Calculated properties

Crystal & Symmetry & Case & Theory & Remark & Result & lab value \\
\hline
Al$_5$CoCu$_4$ & P4/mmm, tetragonal & - & r2SCAN meta-GGA & - & DOS within ~0.2 eV of E$_F$ 0.216 states/eV per atom; near-E$_F$ spin polarization 4.12 %; largest single-site spin moment (m$_{max}$) 0.869 μB & - \\
AuAlS2 & I-42d & - & GGA-PBEsol & - & frequency of the lowest Γ-point optical mode (negative values denote imaginary frequencies) -34.95 cm⁻¹ & - \\
Ca4RhAg3 & R-3m & - & LAK & - & calculated energy gap 0.00 eV & - \\
Mo$_3$W$_2$Nb$_3$ & Immm, orthorhombic & biaxial ε$_∥$ = -2%, (001) plane & HSE06 hybrid DFT & - & DOS within ~0.2 eV of E$_F$ 0.412 states/eV per atom; strain energy per atom 18.91 meV/atom; mean biaxial stress (tension positive) -9.584 GPa & - \\
CdCo$_2$RhSc$_4$ & R-3m, rhombohedral & - & GGA-PBEsol & - & magnetic moment per atom 0.04 Bohr magnetons per atom & - \\
Cu$_6$Ni$_5$Mn & Immm, orthorhombic & at 6 GPa & GGA-PBEsol & - & mean atomic volume 10.7 A^3/atom & - \\
V6WSi & Pm-3 & - & rev-vdW-DF2 & - & calculated energy gap 0.00 eV & - \\
HfSTe & P2$_1$/m, monoclinic & - & r2SCAN meta-GGA & doubtful: it includes the strain energy of another functional's geometry & enthalpy of formation -1.40 eV/atom & - \\
cassiterite (tin(IV) oxide) & - & biaxial ε$_∥$ = -3%, (100) plane & rigid-ion Morse (force field) & - & mean atomic volume 11.6 A^3/atom & unstrained SnO2 (P42/mnm): volume = 11.92 Å³/atom (diffraction) \\
Pb4SSe2Te & Cmmm & - & RS-DDH+SOC & doubtful: the gap is so narrow that the bands may be crossed or inverted & calculated energy gap 0.13 eV & - \\
Sn$_3$Pd$_7$ & C2/m, monoclinic & biaxial ε$_∥$ = +1%, (001) plane & optB86b-vdW & - & DOS within ~0.2 eV of E$_F$ 0.425 states/eV per atom & - \\
MnB$_2$GeO$_6$ & R-3, rhombohedral & antiferromagnetic order between adjacent (10-11) planes & r2SCAN meta-GGA & - & mean atomic volume 9.2 A^3/atom & - \\